compound & space group & case & theory & remark & result & experiment \\
\hline
hexagonal Li1 Nb1 O2 & P6₃/mmc & +2% biaxial strain parallel to (101̄0), zero out-of-plane strain & hybrid DFT (HSE06) & - & computed Eg 2.26 eV & - \\
delafossite CuAlO₂ & R3̄m & +2% [0001] uniaxial strain, lateral dimensions fixed & MS-PBEl & - & E(ε) − E(0) 6.082 meV/atom; stress along the uniaxial loading direction (positive for tension) 10.57 GPa & - \\
wolframite-type ScNbO₄ & P2/c & +1% uniaxial deformation along [001] & AK13 & - & computed Eg 3.76 eV & unstrained ScNbO4 (monoclinic wolframite-type, P2/c): band gap 4.8 eV (powder, UV-vis diffuse reflectance) \\
trigonal O6 Ru2 Sr1 & P3̄1m & (0001)-plane biaxial strain: -1.5% & PET-MAD-S 1.6+D3(BJ) (machine-learned potential) & - & lowest Γ-point phonon frequency excluding acoustic modes (imaginary reported as negative) 100.8 cm^-1 & - \\
tetragonal Ru3 Ta2 & I4/mmm & - & r2SCAN-L & - & electronic density of states near the Fermi level (within about 0.2 eV) 0.689 states/eV per atom & - \\
orthorhombic Ge2 Hf1 O8 Sn1 & Imm2 & - & PET-MAD-S 1.6 (machine-learned potential) & - & bulk modulus 217 GPa & - \\
CdZnSe2 & P-4m2 & -2% biaxial strain in the (001) plane & TASK & - & computed min. direct gap 2.195 eV & unstrained CdZnSe2 (alloy, F-43m): band gap 2.1 eV (experimental value quoted from Adachi's 2009 compilation) \\
hexagonal Hf2 N1 Ti1 & P6₃/mmc & - & DFT (PBEsol) & - & lowest Γ-point phonon frequency excluding acoustic modes (imaginary reported as negative) 40.29 cm^-1 & - \\
triclinic Cu1 Hf1 Hg1 Na1 S1 Se3 & P1 & - & DFT (r2SCAN) & - & lowest Γ-point phonon frequency excluding acoustic modes (imaginary reported as negative) 32.28 cm^-1 & - \\
monoclinic Co1 Sn1 & P2₁/m & - & r2SCAN+rVV10 & - & electronic density of states near the Fermi level (within about 0.2 eV) 0.921 states/eV per atom; mean Fermi speed 2.630 10⁵ m/s & - \\
orthorhombic Al1 As1 Ga1 N1 & Pmc2₁ & - & DFT (r2SCAN) & - & density 4.838 g/cc; mean nearest-neighbour distance 2.079 Å; a-axis lattice constant 3.535 Å; cell parameter along the b axis 6.192 Å; lattice parameter c 5.821 Å; average distance from Al to its 2 nearest neighbors 1.976 Å & - \\
zinc-blende BN & - & -1.5% uniaxial deformation along [111] & DFT (LDA) & - & E(ε) − E(0) 4.629 meV/atom; stress along the uniaxial loading direction (positive for tension) -16.09 GPa & - \\
tetragonal In1 Ta3 & P4/mmm & +1.6% uniaxial deformation along [001] & DFT (r2SCAN) & - & average volume per atom 18.8 Å³/atom & - \\
rhombohedral I4 Mg1 V1 & R3̄m & - & r2SCAN+rVV10 & - & magnetization M 0.50 μB per atom & - \\
orthorhombic Co1 In4 Ni1 Y2 & Amm2 & - & DFT (PBEsol) & - & average volume per atom 20.0 Å³/atom & - \\
MgPdInSn & P3m1 & - & SOGGA & - & electronic density of states near the Fermi level (within about 0.2 eV) 0.353 states/eV per atom; mean Fermi speed 8.569 10⁵ m/s & - \\
tetragonal Al3 Ca1 Sr2 & P4/mmm & - & DFT (PBEsol) & - & formation energy -0.13 eV atom⁻¹ & - \\
WTi5 & C2/m & - & DFT (r2SCAN) & - & electronic density of states near the Fermi level (within about 0.2 eV) 1.230 states/eV per atom & - \\
rhombohedral Bi1 Na1 Te2 Zr2 & R3̄m & - & hybrid DFT (HSE06) & - & electronic density of states near the Fermi level (within about 0.2 eV) 0.311 states/eV per atom & - \\
BaFe2SbAs & I4mm & on the lattice of BaMn2SbAs & PET-OMat-S (machine-learned potential) & without LO-TO splitting & highest-frequency Γ mode without LO–TO splitting 273 cm^-1 & - \\
Zn3TaVO8 & Cmc21 & - & hybrid DFT (HSE06) & - & average distance from Ta to its 4 nearest neighbors 1.853 Å & - \\
alpha-Ga2O3 & R-3c & +3% biaxial strain in the (10-10) plane, other dimensions held & DFT (r2SCAN) & - & mean nearest-neighbour distance 1.958 Å; distance from gallium to the closest atom in its first coordination shell 1.953 Å; longest Ga–X distance (X = first-shell neighbor) 2.144 Å & - \\
trigonal Bi2 Na1 Rb1 Zn2 & P3̄m1 & - & DFT (PBEsol) & - & computed Eg 0.00 eV & - \\
hexagonal Cl2 I1 Na1 & P6₃/mmc & - & MACE-MPA-0 (machine-learned potential) & without LO-TO splitting & highest-frequency Γ mode without LO–TO splitting 327 cm^-1 & - \\